Simulation summary

compound & symmetry & system & functional & remark & result & expt. \\
\hline
hexagonal Rh$_5$B$_4$ & P6$_3$/mmc & uniaxial strain ∥ [11-20]: -2% & DFT (PBEsol) & - & volume per atom 10.6 Å^3/atom & unstrained Rh5B4 (P63/mmc): volume = 10.72 Å³/atom (diffraction) \\
matlockite (PbFCl) & P4/nmm & - & AM05 & - & theoretical electronic band gap 3.43 eV & band gap = 5.2 eV (single crystal, reflection spectroscopy) \\
hexagonal ZrTa$_6$SiC$_4$ & P-6m2 & - & MACE-MPA-0 (machine-learned potential) & - & lowest q = 0 optical phonon frequency ν$_{opt}$ (minus sign if imaginary) 38.02 cm^-1 & - \\
tetragonal FeLi$_2$Te$_2$ & P-4m2 & +1% (001) biaxial strain & DFT (PBEsol) & not the ground state & volume per atom 24.7 Å^3/atom & - \\
Cr8Mn4Ge3Si & R-3m & - & DFT (PBE) & - & magnetic moment 0.24 μ_B/atom & - \\
cubic ZnSO$_4$ & F-43m & 1.5 GPa & vdW-DF-cx & - & volume per atom 19.6 Å^3/atom & ZnSO4 (Pnma) at ambient pressure: volume = 11.48 Å³/atom (diffraction) \\
monoclinic SnPbAg$_2$S$_4$ & C2/m & - & r2SCAN meta-GGA & - & lattice parameter a 12.71 angstrom; cell length b 3.898 angstrom; cell length c 6.941 angstrom; ρ 6.601 g/cm³; average nearest-neighbor distance ⟨d$_{NN}$⟩ 2.701 angstrom; lattice parameter β (conventional cell) 101.5 ° & - \\
orthorhombic WNbTiN$_3$ & Imm2 & - & PET-OMat-S (machine-learned potential) & - & formation energy from the elements -0.89 eV/atom & - \\
BiNbO4 & P-4m2 & - & MACE-MPA-0 (machine-learned potential) & - & lowest q = 0 optical phonon frequency ν$_{opt}$ (minus sign if imaginary) -148.6 cm^-1 & - \\
trigonal AlIn$_4$BAs$_6$ & P3m1 & - & PET-OMAD-S (machine-learned potential) & - & volume per atom 24.9 Å^3/atom & - \\
trigonal GaIn$_3$TeSe$_3$ & P3m1 & +2.4% (0001) biaxial strain, out-of-plane dimension fixed & PET-OMat-S+D3(BJ) (machine-learned potential) & - & strain energy E$_s$ 8.795 meV/atom; avg. in-plane stress (+ = tension) 1.889 GPa & - \\
HT-clinoenstatite MgSiO$_3$ & - & -3% (001) biaxial strain & DFT (PBE) & - & strain energy E$_s$ 11.99 meV/atom; avg. in-plane stress (+ = tension) -5.530 GPa & - \\
orthorhombic Ni$_2$Pd$_3$Co & Amm2 & - & WC & - & magnetic moment 0.73 μ_B/atom & - \\
monoclinic GaSc$_2$N$_3$ & C2/m & - & DFT (PBEsol) & - & harmonic average of the effective mass of holes over crystal directions 0.411 m_e & - \\
cubic PbCsF$_3$ & Pm-3m & - & DFT (PBEsol) & - & lattice parameter a 4.804 angstrom; ρ 5.947 g/cm³; average nearest-neighbor distance ⟨d$_{NN}$⟩ 2.601 angstrom; shortest Pb–neighbor distance in the first coordination shell 2.402 angstrom; maximum first-shell Pb–neighbour separation r$_{max}$ 2.402 angstrom & a = 4.81 Å (perovskite, high-temperature form), density = 6 g/cm³ \\
awaruite (FeNi$_3$) & - & +2% (001) biaxial strain, out-of-plane dimension fixed & rev-vdW-DF2 & - & magnetic moment 1.17 μ_B/atom & unstrained FeNi3 (Pm-3m): saturation moment per atom = 1.183 μB (magnetic induction) \\
cubic Co$_2$Mo & Fd-3m & +1.2% (001) biaxial strain & DFT (PBEsol) & - & theoretical electronic band gap 0.00 eV & - \\
tetragonal SnBaO$_2$Te & P4/mmm & - & DFT (PBE) & - & lowest q = 0 optical phonon frequency ν$_{opt}$ (minus sign if imaginary) -125.9 cm^-1 & - \\
orthorhombic Mn$_2$PAs & Pmn2$_1$ & -1.5% (001) biaxial strain & MACE-MPA-0 (machine-learned potential) & - & strain energy E$_s$ 4.119 meV/atom; avg. in-plane stress (+ = tension) -3.513 GPa & - \\
MnFe3 & R-3m & - & DFT (PBEsol) & - & lattice parameter a 7.922 angstrom; cell length c 2.400 angstrom; ρ 8.495 g/cm³; average nearest-neighbor distance ⟨d$_{NN}$⟩ 2.400 angstrom; shortest Mn–neighbor distance in the first coordination shell 2.400 angstrom; maximum first-shell Mn–neighbour separation r$_{max}$ 2.423 angstrom & - \\
monoclinic PdCo & C2/m & -0.5% (100) biaxial strain & DFT (PBE) & - & lattice parameter a 8.983 angstrom; cell length b 2.668 angstrom; cell length c 4.548 angstrom; ρ 10.36 g/cm³; average nearest-neighbor distance ⟨d$_{NN}$⟩ 2.533 angstrom; shortest Co–neighbor distance in the first coordination shell 2.459 angstrom & - \\
cubic Cr$_3$Si & Pm-3n & - & r2SCAN meta-GGA & - & volume per atom 11.2 Å^3/atom & volume = 11.81 Å³/atom (diffraction) \\
Ti2TaNbSi2Ge2 & Pmm2 & -1% biaxial strain in the (010) plane & DFT (PBEsol) & doubtful: it includes the strain energy of another functional's geometry & strain energy E$_s$ 0.665 meV/atom & - \\
rhombohedral TeO$_3$ & R-3c & -1.5% (0001) biaxial strain & DFT (PBEsol) & - & strain energy E$_s$ 2.615 meV/atom; avg. in-plane stress (+ = tension) -2.090 GPa & - \\